Simulation summary

## cubic Cs2CuScCl6 [Fm-3m]
hybrid DFT (HSE06) results
calculated least direct gap: 4.01 eV
density: 3.60 g/cm³
energy above competing phases: 40 meV/atom

## Sn2P2Se6 [P21/c]
r2SCAN+rVV10 results
volume: 25.9 Å³/atom
measured: volume 25.23 Å³/atom (diffraction)

## rhombohedral LiLa2TaO6 [R-3]
hybrid DFT (HSE06) results
electronic permittivity: 4.25
lowest optical vibration at Γ: -61 cm⁻¹
highest vibration at Γ, with the longitudinal shift: 771 cm⁻¹

## NaInSnO4 [Pnma]
DFT (r2SCAN) results
formation energy: -1.86 eV/atom

## tetragonal BaMgAl2Si [I4mm]
DFT (PBEsol) results
density: 3.51 g/cm³
states at Fermi level: 0.22 per eV per atom

## bromargyrite (silver(I) bromide)
vdW-DF-cx results
calculated band gap: 0.56 eV
measured: band gap 2.69 eV

## monoclinic Dy(OH)2Cl [P2_1/m]
DFT (r2SCAN) results
distance of the first peak above the first inflection: 0.4 eV

## tetragonal Li3Pb4 [P4/mmm]
DFT (r2SCAN) results
ratio of the second-greatest to the greatest of the three principal plasma energies: 1